{"compound": "CaMgPH", "space_group": "R-3m", "system": "+2% biaxial strain in the (11-20) plane, other dimensions held", "method": "HSE03", "computed smallest direct gap [eV]": 2.916, "energy relative to the unstrained cell [meV/atom]": 5.510, "mean in-plane stress, positive in tension [GPa]": 2.274}
{"compound": "potassium rhodium selenide KRhSe2", "space_group": "R-3m", "system": "at the lattice parameters of RbRhSe2", "method": "MN15", "computed smallest direct gap [eV]": 3.368}
{"compound": "Al2AsSb", "space_group": "P3m1", "system": "at 2 GPa", "method": "HSE", "computed smallest direct gap [eV]": 1.066}
{"compound": "caesium lead bromide (CsPbBr3)", "space_group": "R-3c", "system": "-3% (0001) biaxial strain", "method": "LDA", "computed smallest direct gap [eV]": 1.403}
{"compound": "ordered Cd0.25Zn0.75Se0.25Te0.75", "space_group": "Amm2", "method": "evGW0@r²SCAN", "computed smallest direct gap [eV]": 2.047}
{"compound": "SnSi7", "space_group": "P3m1", "method": "HSE", "remark": "doubtful", "computed smallest direct gap [eV]": 0.574}
{"compound": "ordered MgS0.2Se0.2Te0.6", "space_group": "R3m", "method": "HSE", "computed smallest direct gap [eV]": 2.543}
{"compound": "CaAl2C2", "space_group": "P-3m1", "system": "-3.6% biaxial strain in the (0001) plane, other dimensions held", "method": "PBE0", "computed smallest direct gap [eV]": 3.549}
{"compound": "LuH2Se2Cl", "space_group": "P21/m", "method": "ωB97X", "computed smallest direct gap [eV]": 7.389}
{"compound": "magnesium cadmium zinc telluride MgCdZnTe3", "space_group": "R3m", "method": "evGW0@PBEsol", "computed smallest direct gap [eV]": 2.057}
{"compound": "ordered InP0.875As0.125", "space_group": "P3m1", "method": "r²SCAN", "computed smallest direct gap [eV]": 0.823}
{"compound": "copper hafnium selenide Cu2HfSe3", "space_group": "P21/m", "method": "r²SCAN", "computed smallest direct gap [eV]": 0.787}
{"compound": "hexagonal Na3P", "space_group": "P63/mmc", "method": "HSE06@PBE", "computed smallest direct gap [eV]": 1.113}
{"compound": "CsPb2F5", "space_group": "I4/mmm", "system": "+0.8% uniaxial strain along [100]", "method": "DD-r²SCANH", "computed smallest direct gap [eV]": 6.436}
{"compound": "KRhS2", "space_group": "R-3m", "method": "r²SCANh", "computed smallest direct gap [eV]": 2.208}
{"compound": "wurtzite cadmium(II) telluride", "space_group": "P63mc", "system": "external pressure of 8 GPa", "method": "GGA-PBEsol", "computed smallest direct gap [eV]": 1.099, "measured": "CdTe (P63mc): band gap = 1.47 eV (film, UV-Vis absorption)"}
{"compound": "KHSe", "space_group": "Ama2", "method": "RS-DDH", "computed smallest direct gap [eV]": 5.433}
{"compound": "ordered La3CuSi0.5Ge0.5Se7", "space_group": "P3", "method": "r²SCAN0", "computed smallest direct gap [eV]": 3.502}
{"compound": "ScAlPAs", "space_group": "P3m1", "method": "M06-2X", "computed smallest direct gap [eV]": 4.566}
{"compound": "antiperovskite Mg3NBi", "system": "external pressure of 10 GPa", "method": "r²SCAN50", "computed smallest direct gap [eV]": 3.906}
{"compound": "scandium hafnium oxide Sc2Hf2O7", "space_group": "C2/m", "method": "TASK", "computed smallest direct gap [eV]": 5.919}
{"compound": "wurtzite-derived Mg2PN3", "method": "HSE", "computed smallest direct gap [eV]": 5.846}
{"compound": "sodium magnesium antimonide NaMgSb", "space_group": "P4/nmm", "method": "LDA", "computed smallest direct gap [eV]": 1.073}
{"compound": "15R-ZnS", "space_group": "R3m", "system": "-4.5% uniaxial strain along [1-100]", "method": "DSH", "computed smallest direct gap [eV]": 3.896, "measured": "unstrained ZnS (sphalerite, F-43m): band gap = 3.6 eV (at Γ)"}
{"compound": "wolframite indium orthoniobate", "method": "r²SCAN+SOC", "computed smallest direct gap [eV]": 3.884}
{"compound": "SiC", "space_group": "P-6m2", "system": "+1% uniaxial strain along [11-20]", "method": "HSE", "computed smallest direct gap [eV]": 2.761, "measured": "unstrained SiC (cubic, F-43m): smallest direct gap = 6.0 eV (300 K)"}
{"compound": "ordered Hg0.2Cd0.8Se0.2Te0.8", "space_group": "R3m", "system": "+1.5% (0001) biaxial strain", "method": "HSE", "computed smallest direct gap [eV]": 0.782}
{"compound": "B1 lead monoselenide", "system": "under uniaxial strain of -1.2% in the [111] direction", "method": "HSE", "computed smallest direct gap [eV]": 0.763, "energy relative to the unstrained cell [meV/atom]": 0.665, "uniaxial stress, positive in tension [GPa]": -0.598, "measured": "unstrained PbSe (rocksalt, Fm-3m): smallest direct gap = 0.29 eV (300 K)"}
{"compound": "open-framework elemental silicon (Si24)", "system": "(010) biaxial strain, ε∥ = +1%, ε⊥ = 0", "method": "HSE", "computed smallest direct gap [eV]": 1.108, "energy relative to the unstrained cell [meV/atom]": 2.654, "mean in-plane stress, positive in tension [GPa]": 1.928, "measured": "unstrained Si (Cmcm): smallest direct gap = 1.51 eV (single crystal, optical absorption)"}
{"compound": "LaH2I", "space_group": "R-3m", "system": "[11-20], [1-100] shear strain component = +1.5%", "method": "HISS", "computed smallest direct gap [eV]": 3.816}
{"compound": "YAlO3", "space_group": "P3m1", "system": "-3% biaxial strain in the (0001) plane, other dimensions held", "method": "WC", "computed smallest direct gap [eV]": 3.542}
{"compound": "Ba2BiSbO6", "space_group": "R-3", "method": "DD-RSH-CAM", "computed smallest direct gap [eV]": 4.943}